First-principles data

Q: What does HSE12 give for Nb3W2Mo4 intermetallic (P-3m1) (remark: doubtful)?
A: The density of states within about 0.2 eV of the Fermi level is 0.371 states/eV per atom.

Task: estimate the HSE03+SOC result for Pb4ZnS3Se2 (R3m).
Answer: volume 26.5 Å³/atom

Task: estimate the revTPSS result for the lead telluride PbTe (P63/mmc) (+2.4% biaxial strain in the (11-20) plane, other dimensions held).
Answer: energy relative to the unstrained cell 11.50 meV/atom and mean in-plane stress, positive in tension 2.123 GPa

Q: What does r2SCAN-L give for the ruthenium nitride RuN2 (Pnnm) (+1.5% uniaxial strain along [001])?
A: The energy relative to the unstrained cell is 2.051 meV/atom and the uniaxial stress, positive in tension is 5.151 GPa.

Task: estimate the PBEsol result for α-quartz SiO2 (P3221).
Answer: lowest optical phonon at the zone centre (negative if imaginary) 121.5 cm⁻¹, mean electronic relative permittivity 2.481, long-wavelength refractive index (mean over directions) 1.575 and birefringence (extraordinary less ordinary index) 0.010
In experiments on it, the electronic permittivity is 2.4 (α-quartz), the refractive index is 1.544 (quartz, at 589 nm, birefringent) and the size of the birefringence is 0.009 (quartz (amethyst), single crystal).

Q: What does PET-MAD-S 1.6 (machine-learned potential) give for K3F2Cl (P-3m1) (remark: without LO-TO splitting)?
A: The highest zone-center phonon frequency is 254 cm-1.

Task: estimate the Stillinger-Weber (force field) result for 18R-ZnS.
Answer: volume 19.7 Å³/atom
In the lab, ZnS (4-layer polytype, P63mc) shows a volume of 19.81 Å³/atom (diffraction).

Task: estimate the rVV10 result for BiSbTe2Cl2 (Pm).
Answer: formation energy -0.63 eV/atom

Q: What does HSE06 give for the cobalt hafnium niobium silicide Co4HfNbSi4 (Cmmm)?
A: The volume is 12.7 Å³/atom.

Task: estimate the PBEsol result for the scandium aluminum nitride Sc2AlN3 (P-3m1) (+2.4% biaxial strain in the (0001) plane, other dimensions held).
Answer: energy relative to the unstrained cell 19.86 meV/atom and mean in-plane stress, positive in tension 12.48 GPa

Task: estimate the PET-OMat-S (machine-learned potential) result for the scandium tin phosphide Sc2SnP (Cmcm) (remark: without LO-TO splitting).
Answer: highest zone-center phonon frequency 362 cm-1

Q: What does PET-OMAD-S (machine-learned potential) give for Mo3Pb intermetallic (Pm-3n)?
A: The formation energy is 0.42 eV/atom.

Task: estimate the PET-OMat-S (machine-learned potential) result for the hafnium cadmium nitride Hf2CdN (Cmcm).
Answer: bulk modulus 128 GPa

Task: estimate the HSE06 result for GeSi3 (Pmmn) (+3% biaxial strain in the (001) plane, other dimensions held).
Answer: calculated smallest direct gap 1.108 eV

Q: What does HSE06 give for 2H-MoTe2 (P63/mmc) (+2% uniaxial strain along [11-20])?
A: The calculated smallest direct gap is 1.337 eV.
When unstrained MoTe2 (P63/mmc) is measured, the smallest direct gap is 1.06 eV (spectroscopic ellipsometry).

Task: estimate the r2SCAN-L result for HgCd3Sb4As4 (R3m) (remark: doubtful: it includes the strain energy of another functional's geometry).
Answer: energy of mixing from HgSbAs and CdSbAs in the R3m structure 10.66 meV/atom

Q: What does MACE-MPA-0 (machine-learned potential) give for the hafnium molybdenum indium nitride HfMoInN (P-3m1)?
A: The elastic constant C44 is 61.59 GPa, the Poisson's ratio (Hill average) is 0.297, the longitudinal speed of sound in a polycrystal is 4.539 km/s, the transverse speed of sound in a polycrystal is 2.440 km/s and the elastic Debye temperature is 321.8 K.

Task: estimate the MACE-MPA-0+D3(BJ) (machine-learned potential) result for the lithium gallium selenide LiGaSe2 (I-42d).
Answer: shear modulus (Hill average) 19.03 GPa, Young's modulus (Hill average) 49.49 GPa, elastic constant C11 56.41 GPa, elastic constant C12 28.08 GPa, elastic constant C13 36.61 GPa and elastic constant C33 57.94 GPa

Q: What does PBEsol give for ZrAuGa2 intermetallic (P4/mmm) (at 1.5 GPa)?
A: The density of states within about 0.2 eV of the Fermi level is 0.359 states/eV per atom and the mean Fermi velocity is 6.452 10⁵ m/s.

Task: estimate the PET-OMat-S (machine-learned potential) result for Zr4Sc2C3 (C2/m).
Answer: volume 17.4 Å³/atom

Q: What does PBEsol give for AgZn2InS4 (I-42m) (remark: doubtful)?
A: The mean electronic relative permittivity is 7.111 and the long-wavelength refractive index (mean over directions) is 2.667.

Task: estimate the r²SCAN result for the nickel antimonide Ni3Sb (Pm-3m).
Answer: density of states within about 0.2 eV of the Fermi level 0.864 states/eV per atom, mean Fermi velocity 2.832 10⁵ m/s, Drude plasma energy (mean over directions) 4.218 eV and resistivity times mean free path, ρλ (mean over directions) 8.444 10⁻¹⁶ Ω m²

Q: What does PBEsol give for Al2BP3 (I-4m2)?
A: The volume is 17.2 Å³/atom.

Task: estimate the Stillinger-Weber (force field) result for Zn2CdS2Te (P3m1).
Answer: lowest optical phonon at the zone centre (negative if imaginary) 66.64 cm⁻¹